Calculated properties

At the PBE+U level, AgFeF₃ (Pnma) shows an atomic volume of 13.6 A^3/atom.
According to PBEsol, a two-dimensional crystal of GeTe (germanium telluride) has a formation energy per atom of 0.02 eV/atom.
At the PBE+U level, Co₂CrO₅ (Cmcm) shows a largest local spin magnetic moment μ_spin of 2.590 μB.
At the PBE level, Ag₆InSn (P4/mmm) (-1% biaxial strain in the (100) plane) shows a calculated energy band gap of 0.00 eV.
According to r²SCAN, InGa₃AlP₅ (R3m) (+1.5% biaxial strain in the (0001) plane) has a conduction-band effective mass of 0.19 mₑ.
At the PBE level, SrAl₂TiO₆ (P3̄m1) (on the lattice of SrAl2HfO6) (remark: doubtful) shows an orientationally averaged effective hole mass (harmonic average) of 1.229 mₑ.
According to r²SCAN, Ca₃Hf₃Cd₂C₂ (P4̄m2) has a formation energy per atom of -0.14 eV/atom.
According to GW (G0W0 from LDA), cubic BaTiO3 (Pm-3m) has a calculated energy band gap of 3.13 eV. Measurements on BaTiO3 (Pm-3m) find a band gap of 3.41 eV (thermal gap from high-temperature equilibrium conductivity (above 600 C), conductivity minimum vs PO2).
At the HSE06 level, stannite Cu2CdSnSe4 (I-42m) shows a calculated energy band gap of 0.59 eV. In experiments on it, the band gap is 0.96 eV.
At the r²SCAN level, a two-dimensional crystal of Sn₅S₉Se (+2% biaxial strain in its plane) shows a calculated energy band gap of 1.56 eV.
At the PET-OMat-S (machine-learned potential) level, CrNiB8 (C2/m) shows a formation energy per atom of -0.04 eV/atom.
According to MACE-MPA-0 (machine-learned potential), TlAu₃O₂ (P3̄m1) (remark: doubtful: it relaxed to a cell whose proportions differ from the given one's by over 8%) has a formation energy per atom of -0.16 eV/atom.
At the PET-OMat-S (machine-learned potential) level, PtNi5Si3 (Amm2) (remark: doubtful: it relaxed to a cell whose proportions differ from the given one's by over 8%) shows an isotropic shear modulus μ (Hill approximation) of 58.48 GPa, a Young's modulus E in the Hill approximation of 159.0 GPa, a Hill-averaged Poisson ratio of 0.359, a polycrystalline longitudinal elastic wave velocity vl of 5.496 km/s, a polycrystalline transverse sound velocity of 2.576 km/s and a θD from elastic constants of 377.2 K.
According to HSE06@PBE, LiCaAlF₆ (LiCAF) (P312) has a calculated Eg^dir of 10.27 eV. Experimentally, LiCaAlF6 (P-31c) has a band gap of 12.65 eV (single crystal, synchrotron VUV reflection and luminescence excitation spectra).
At the PBE level, Li₂TiO₃ (lithium metatitanate) (C2/c) (remark: doubtful) shows an orientationally averaged effective hole mass (harmonic average) of 1.132 mₑ.
According to PBE, KNi2Pb9 (P6/mmm) has a largest local spin magnetic moment μ_spin of 0.000 μB.